Formula  Symmetry  Case  experiment  Method  Volume [Å³ per atom]
WZ InAs  -  -  InAs (F-43m): volume = 27.79 Å³/atom (diffraction)  GFN1-xTB (tight binding)  28.1
orthorhombic W₃Mo₄  No. 69  +1.6% biaxial strain in the (001) plane  -  EAM (force field)  16.0